- Hf2Sn3S4Se6 in #156, neutral hafnium monovacancy (VHf) (next to 6 S), periodic cell with 45 atoms: HSEsol calculated widest gap near the Fermi level 0.259 eV, calculated gap between filled and empty levels 0.259 eV
- Ga2Al5PAs6 in #8: DD-r2SCANH calculated widest gap near the Fermi level 2.197 eV, calculated gap between filled and empty levels 2.197 eV
- beta-TaNO: r2SCAN+rVV10 calculated widest gap near the Fermi level 2.320 eV, calculated gap between filled and empty levels 2.320 eV; vs lab value: band gap 2.4 eV (powder, diffuse reflectance)
- CuTa2O6 in #44, titanium substituting for tantalum (TiTa), 1 out of 8: HSE calculated widest gap near the Fermi level 2.045 eV, calculated gap between filled and empty levels 2.045 eV, net spin moment of the cell 3 μB, largest spin moment on one atom 0.766 μB; vs lab value: undoped CuTa2O6 (phase not stated): band gap 2.4 eV (approximate)